First-principles data

Within PBEsol, the (10-10) surface of CoCuSn2 in P-3m1 (6.9 Å film) is found to have a work function φ of 4.30 eV.

The (10-10) surface of ZrTaN2 in P-3m1 (7.8 Å film) was studied in PBEsol, where its work function φ equals 3.95 eV.

Within PBEsol, the (010) surface of Co4SiGe in P21/m (3.7 Å film) is found to have a work function φ of 4.84 eV.

Within PBE, the (10-10) surface of ZrSiC2 in P63mc (14.6 Å film) (remark: doubtful: the cells may differ in a second way, such as a distortion that only some of them made, so their differences needn't come from the stated change) is found to have a work function φ of 4.00 eV.

The (110) surface of RuNiAl2 in P4/mmm (6.3 Å film) was studied in PBE, where its work function φ equals 4.76 eV.

A (001) thin film of MoNi (about 11 Å thick ({001} on the underlying tetragonal axes), with Nb for the outermost Mo) was studied in PBE, where its work function φ equals 4.17 eV.

Within r²SCAN, the (100) surface of La3Sn7 in Cmmm (6.8 Å film) is found to have a work function φ of 3.79 eV.

Within PBEsol, the ThCd3 (0001) surface in P63/mmc, No. 194 (4.9 Å film) is found to have a work function φ of 3.96 eV.

Within revPBE, the (001) surface of HfZr2CN2 in Immm (9.8 Å film) is found to have a work function φ of 2.38 eV.

A (010) slab of molybdenum diphosphide (MoP2) in Cmc21, No. 36 (16.8 Å film) was studied in PBE, where its work function φ equals 4.80 eV.

As measured, the (110) surface of Nb (Im-3m) has a work function of 4.96 eV (single crystal, (110) face, Kelvin probe force spectroscopy). the body-centered cubic columbium (110) surface (14.0 Å film) was studied in PBEsol, where its work function φ equals 4.61 eV.

A (110) film of ScS (about 9 Å thick, with Pb for the outermost Sc) was studied in PBEsol, where its work function φ equals 3.11 eV.

In experiments on NbC (Fm-3m), the work function is 3.8 eV. Within LDA, the (001) surface of rock-salt NbC in Fm-3m (9.0 Å film) is found to have a work function φ of 3.94 eV.

In experiments on Co (fcc, Fm-3m), the work function is 5 eV. the face-centered cubic cobalt metal (110) surface (3.7 Å film) was studied in PBE, where its work function φ equals 4.34 eV.

Within r²SCAN, the TaRu2Al (110) surface in P4/mmm, No. 123 (4.4 Å film) is found to have a work function φ of 4.66 eV.

Within PBEsol, the Cu2Al3 (010) surface in C2/m, No. 12 (4.4 Å film) is found to have a work function φ of 4.09 eV.

the FeCoTe2 (100) surface in Imm2, No. 44 (3.9 Å film) was studied in PBEsol (remark: doubtful), where its work function φ equals 4.38 eV.

The (11-20) surface of MoIr in P-6m2 (6.8 Å film) was studied in LDA, where its work function φ equals 4.68 eV.

A (0001) thin film of ScCd3 (about 10 Å thick) was studied in LDA, where its work function φ equals 4.23 eV.

Within PBEsol, a (110) film of PbBi (about 12 Å thick ({100} on the underlying cubic axes), with In for the outermost Pb) is found to have a work function φ of 3.85 eV.

the rock-salt lutetium monoselenide (110) surface in Fm-3m, No. 225 (3.9 Å film) was studied in PBEsol, where its work function φ equals 3.20 eV.

Within PBE, the (001) surface of WGeSi in Cmcm (4.6 Å film) is found to have a work function φ of 4.70 eV.

The (100) surface of AgCuIn4 in I422 (13.5 Å film) was studied in r²SCAN, where its work function φ equals 4.08 eV.

the Ti3CN2 (001) surface in Immm, No. 71 (13.6 Å film) was studied in WC, where its work function φ equals 2.70 eV.